Computed values

## ordered W0.5Mo0.5Te0.5SSe0.5, sheet
PBE0@PBE results
remark: doubtful
conduction band minimum below the vacuum level: 4.0 eV

## Rb2TeO2F4, (110) film, about 10 Å thick ({10-10} on the underlying hexagonal axes), with Tl for the outermost Rb
r2SCAN meta-GGA results
conduction band minimum below the vacuum level: 2.8 eV

## K2NiF4-type potassium tetrafluorozincate(001), 13.0 Å film
r²SCAN+D3(BJ) results
conduction band minimum below the vacuum level: 0.5 eV

## VCrRbCl6(11-20) (No. 149), 9.3 Å film
HSE06 hybrid DFT results
conduction band minimum below the vacuum level: 5.0 eV

## CrTiCl6, sheet
r2SCAN meta-GGA results
conduction band minimum below the vacuum level: 5.2 eV

## GeSe (R-3m), sheet, 1 layer
TPSS results
remark: doubtful
conduction band minimum below the vacuum level: 3.3 eV
expt.: GeSe (Pnma): electron affinity 4.27 eV (ionisation energy less the band gap)

## CaRbCsCl4(100) (No. 107), 5.3 Å film
HSE06 hybrid DFT results
conduction band minimum below the vacuum level: 1.2 eV

## ZnMg2SSe2(100) (No. 36), 12.3 Å film
rev-vdW-DF2 results
conduction band minimum below the vacuum level: 3.8 eV

## RhGaSe3, sheet
vdW-DF2 results
conduction band minimum below the vacuum level: 4.8 eV

## Ga2In4Te3Se3 (No. 8), sheet, 2 layers
rVV10 results
remark: doubtful
conduction band minimum below the vacuum level: 4.6 eV

## thallium hexafluorogermanate (Tl2GeF6) (No. 164), (11-20) face, 8.7 Å film
GGA-PBEsol results
conduction band minimum below the vacuum level: 3.1 eV

## Ca2BN2F(001) (No. 62), 5.0 Å film
WC results
conduction band minimum below the vacuum level: 1.9 eV

## IrPbNaH6(110) (No. 216), 10.4 Å film
SCAN results
conduction band minimum below the vacuum level: 2.7 eV

## LaBrI2(001) (No. 11), 7.5 Å film
SOGGA results
conduction band minimum below the vacuum level: 3.8 eV

## PbFCl-type PbFI, sheet, 2 layers
rev-vdW-DF2 results
conduction band minimum below the vacuum level: 4.5 eV

## thallium(I) oxide (Tl2O) (No. 166), sheet, 2 layers
r²SCAN+rVV10 results
conduction band minimum below the vacuum level: 3.8 eV

## FeRuSrO6(11-20) (No. 149), 7.6 Å film
r2SCAN meta-GGA results
conduction band minimum below the vacuum level: 5.8 eV

## arsenic (As) (No. 164), sheet, 1 layer
PBEsol+D3(BJ) results
conduction band minimum below the vacuum level: 3.7 eV

## Pd2MnO6 (No. 162), sheet, 1 layer
HSE12 results
conduction band minimum below the vacuum level: 5.9 eV

## PbB2Se4(100) (No. 97), 11.1 Å film
r2SCAN meta-GGA results
conduction band minimum below the vacuum level: 3.9 eV

## zinc diphosphide (ZnP2) (No. 33), (100) face, 13.8 Å film
r²SCAN+D3(BJ) results
conduction band minimum below the vacuum level: 3.5 eV

## CaNi2O5 (Pmmn), (100) surface, 5.4 Å film
r²SCAN+rVV10 results
conduction band minimum below the vacuum level: 4.2 eV

## ScBN2(11-20) (No. 156), 4.6 Å film
r2SCAN meta-GGA results
conduction band minimum below the vacuum level: 1.7 eV

## MgBa2F6(10-10) (No. 164), 9.9 Å film
optB88-vdW results
conduction band minimum below the vacuum level: 1.0 eV

## ordered Cd0.75Zn0.25Se0.75Te0.25(010) (No. 8), 10.7 Å film
HISS results
conduction band minimum below the vacuum level: 3.8 eV

## CdO, (101) film, about 10 Å thick, with Zn for the outermost Cd
HISS results
conduction band minimum below the vacuum level: 4.3 eV

## layered perovskite TiLaNaO4(100), 3.7 Å film
HSE06 hybrid DFT results
conduction band minimum below the vacuum level: 1.4 eV

## CdK2GeSe4(001) (No. 121), 16.9 Å film
HSE06 hybrid DFT results
conduction band minimum below the vacuum level: 5.1 eV

## Cu2GeSTe2(100) (No. 44), 4.2 Å film
r2SCAN meta-GGA results
conduction band minimum below the vacuum level: 3.9 eV

## CoMg2Br6 (No. 162), sheet, 1 layer
HSE06 hybrid DFT results
conduction band minimum below the vacuum level: 4.0 eV

## rubidium hexachlorotellurate (Rb2TeCl6) (No. 87), (101) face, 11.8 Å film
r2SCAN meta-GGA results
conduction band minimum below the vacuum level: 3.4 eV

## NiMgO3(0001) (No. 148), 4.5 Å film
DFT-LDA results
conduction band minimum below the vacuum level: 3.2 eV